CuIrAl4 (Pmmn), 2 + 2 superlattice by HSE -> cell volume per atom 16.5 Å^3/atom
rhombohedral MgNb2C (R-3m, rhombohedral) by HSE -> cell volume per atom 15.8 Å^3/atom
tetragonal Ta2Ni3 (P4/nmm, tetragonal) by MACE-MPA-0 (machine-learned potential) -> cell volume per atom 13.8 Å^3/atom
monoclinic Mg4Y6AlZn (P2/c, monoclinic), superlattice with a 2 + 2 repeat by r²SCAN -> cell volume per atom 25.9 Å^3/atom
monoclinic Si2Ge2N4SO (Cm, monoclinic), superlattice with a 1 + 1 repeat by HSE -> cell volume per atom 13.7 Å^3/atom
Ca2CdZnSe2S2 (Pm), 2 + 2 superlattice by HSE -> cell volume per atom 28.5 Å^3/atom
hexagonal HfZrCu2Ga2 (P-6m2, hexagonal), superlattice with a 2 + 2 repeat by HSE -> cell volume per atom 16.5 Å^3/atom
orthorhombic WCo (Pmma, orthorhombic) by GGA-PBEsol -> cell volume per atom 12.7 Å^3/atom
orthorhombic Ta2NiRh (Pmm2, orthorhombic), superlattice with a 1 + 1 repeat by r2SCAN+rVV10 -> cell volume per atom 14.9 Å^3/atom
Gd2BiO2 (I4/mmm) by r²SCAN -> cell volume per atom 20.8 Å^3/atom
hexagonal LaNi (P63/mmc, hexagonal) by MACE-MPA-0 (machine-learned potential) -> cell volume per atom 23.4 Å^3/atom
trigonal PdRu (P-3m1, trigonal), superlattice with a 4 + 4 repeat by r²SCAN -> cell volume per atom 14.2 Å^3/atom
hexagonal EuZnSi (P63/mmc, hexagonal) by MACE-MPA-0 (machine-learned potential) -> cell volume per atom 22.1 Å^3/atom [experiment: volume = 23.02 Å³/atom (diffraction)]
hexagonal CoPd2InSb (P-6m2, hexagonal) by GGA-PBEsol -> cell volume per atom 17.0 Å^3/atom
tetragonal Na2SrCaSb2 (P-4m2, tetragonal), superlattice with a 3 + 3 repeat by GGA-PBEsol -> cell volume per atom 34.3 Å^3/atom
tetragonal AgPN2 (I-42d, tetragonal) by r²SCAN -> cell volume per atom 11.0 Å^3/atom
tetragonal Cd4CoCu3 (P4/mmm, tetragonal) by r²SCAN (remark: doubtful) -> cell volume per atom 15.7 Å^3/atom
orthorhombic CaCo2Ga2 (Fddd, orthorhombic) by HSE -> cell volume per atom 17.0 Å^3/atom
orthorhombic Mn5Fe (Cmmm, orthorhombic) by MACE-MPA-0 (machine-learned potential) -> cell volume per atom 11.0 Å^3/atom
tetragonal Cr4BC (P4/mbm, tetragonal), superlattice with a 2 + 2 repeat by r²SCAN -> cell volume per atom 9.0 Å^3/atom
trigonal ordered IrSn0.5Ge0.5 (P-3m1, trigonal), superlattice with a 4 + 4 repeat by PET-OMat-S (machine-learned potential) -> cell volume per atom 18.3 Å^3/atom
monoclinic ScInNb2O8 (P21, monoclinic), superlattice with a 2 + 2 repeat by GGA-PBEsol -> cell volume per atom 11.8 Å^3/atom
tetragonal ZrIn3 (I4/mmm, tetragonal) by PET-OMat-S (machine-learned potential) -> cell volume per atom 23.0 Å^3/atom
trigonal CsKBa2Sb2 (P-3m1, trigonal), superlattice with a 1 + 1 repeat by TPSS -> cell volume per atom 41.2 Å^3/atom
Pt2Mo-type VNi2 by PET-OMat-S (machine-learned potential) -> cell volume per atom 11.4 Å^3/atom [experiment: volume = 11.57 Å³/atom (diffraction)]
M'-type gadolinium tantalate by GGA-PBEsol -> cell volume per atom 12.5 Å^3/atom [experiment: volume = 12.61 Å³/atom (diffraction)]
trigonal YLuH2ClI3 (P3m1, trigonal), superlattice with a 2 + 2 repeat by rVV10 -> cell volume per atom 24.5 Å^3/atom
rhombohedral Y2CSe (R3m, rhombohedral) by PET-OMat-S+D3(BJ) (machine-learned potential) -> cell volume per atom 19.7 Å^3/atom
orthorhombic Hf2Zr2RuRh3 (Amm2, orthorhombic), superlattice with a 1 + 1 repeat by r2SCAN+D3(BJ) -> cell volume per atom 17.4 Å^3/atom
hexagonal TiS (titanium monosulfide) (P-6m2, hexagonal) by GGA-PBEsol -> cell volume per atom 14.3 Å^3/atom [experiment: TiS (R-3m): volume = 14.86 Å³/atom (diffraction)]
tetragonal LaYCo2Bi4 (P4/nmm, tetragonal), superlattice with a 2 + 2 repeat by GGA-PBEsol -> cell volume per atom 24.1 Å^3/atom
tetragonal MgNbFeCo (P4/nmm, tetragonal), superlattice with a 1 + 1 repeat by GGA-PBEsol -> cell volume per atom 13.1 Å^3/atom